Calculations on LiCuIn2Te4 (space group I-4) with PET-MAD-S 1.6 (machine-learned potential) yield a volume of 31.5 Å³/atom.
Calculations on ScInGa₂O₆ (space group P3̄m1) with SevenNet-l3i5 (machine-learned potential) (remark: without LO-TO splitting) yield a highest zone-center phonon of 630 cm-1.
With PET-OMat-S (machine-learned potential), we obtain for SnSeS (space group Imma) a volume of 26.0 Å³/atom.
With SCAN, we obtain for InAlCdO4 (space group R3m) (on the lattice of InAlZnO4) an electron effective mass of 0.30 m_e.
Calculations on HfZr2Nb2N5 (space group R3m) (-0.8% biaxial strain in the (0001) plane) with MACE-MPA-0 (machine-learned potential) yield a volume of 11.5 Å³/atom.
Calculations on MnCoNi (space group P3m1) (-3% biaxial strain in the (0001) plane) with MEAM (force field) yield a volume of 11.0 Å³/atom.
With PBE+D3(BJ), we obtain for WMoS₂Te₂ (space group P6̄m2) (+1% uniaxial strain along [0001]) a volume of 20.6 Å³/atom.
Calculations on Mg4HfZrO8 (space group C2/m) with r2SCAN meta-GGA yield a density of 4.989 g/cm³, a mean distance to the nearest neighbour of 2.034 Å, a lattice constant a of 10.70 Å, a lattice constant b of 6.049 Å, a lattice constant c of 6.294 Å and a β of the conventional cell of 126.0 °.
Calculations on Pb₂TiSnO₆ (space group R3m) with GGA-PBEsol yield a formation energy of -1.98 eV/atom.
With MACE-MPA-0 (machine-learned potential), we obtain for CdVO₃ (space group Cmmm) a volume of 17.0 Å³/atom. Experimentally, CdVO3 (Pnma) has a volume of 13.39 Å³/atom (diffraction).
With SevenNet-l3i5 (machine-learned potential), we obtain for Cs₂TaPAs (space group Immm) (remark: doubtful: it relaxed to a cell whose proportions differ from the given one's by over 8%) a bulk modulus of 15 GPa.
With GGA-PBE, we obtain for Ag₄PdNiSn₂ (space group Pm) a volume of 18.0 Å³/atom.
Calculations on Fe₅Mn₄Pt (space group P4/mmm) with PET-OMat-S (machine-learned potential) yield a formation energy of 0.05 eV/atom.
With SevenNet-l3i5 (machine-learned potential), we obtain for Hf8C5 (space group R-3m) a bulk modulus of 166 GPa.
Calculations on GaS (space group R3m) with LDA+SOC yield a calculated band gap of 1.35 eV. In the lab, GaS (3-layer polytype, R3m) shows a band gap of 2.53 eV (nanostructure, optical).
Calculations on AgCuSn₈ (space group C222) with AM05 yield a volume of 24.1 Å³/atom.
Calculations on InScMn₂O₆ (space group P3̄m1) (spins ferromagnetic) with GGA-PBEsol yield a volume of 11.2 Å³/atom.
Calculations on a two-dimensional crystal of InGaS₂ (on the lattice of InGaSe2) with GGA-PBE yield a mean distance to the nearest neighbour of 2.451 Å, a height between the outermost atoms of 4.753 Å and a mean distance from the S site to its 3 nearest neighbours of 2.507 Å.
With GGA-PBEsol, we obtain for Cs₂PdBr₄ (space group P4/mmm) a volume of 40.8 Å³/atom.
With GGA-PBEsol, we obtain for Hf₂ZrTiO₈ (space group C222) (+3.6% biaxial strain in the (001) plane) a lattice constant a of 5.762 Å, a lattice constant b of 10.70 Å, a lattice constant c of 5.326 Å, a density of 6.311 g/cm³, a mean distance to the nearest neighbour of 2.012 Å and a shortest distance from Zr to its first shell of neighbours of 2.091 Å.
Calculations on ThC (space group Fm-3m) (on the lattice of ThN) with MACE-MPA-0 (machine-learned potential) yield a bulk modulus of 193 GPa. When ThC (Fm-3m) is measured, the bulk modulus is 147 GPa (for a composition of about ThC₀.₉₅, at 300 K, by x-ray diffraction under pressure, on a powder).
Calculations on a two-dimensional crystal of InGaSe₂ with r2SCAN+rVV10 (remark: doubtful) yield an electron affinity of 4.20 eV.
Calculations on BeSiN₂ (space group P6̄m2) with PET-MAD-S 1.6 (machine-learned potential) yield a volume of 9.6 Å³/atom. As measured, BeSiN2 (Pna21) has a volume of 8.36 Å³/atom (diffraction).
Calculations on AlN (space group P6₃/mmc) (+0.75% uniaxial strain along [11-20]) with MEAM (force field) yield a lowest optical phonon at the zone centre (negative if imaginary) of 149.5 cm⁻¹.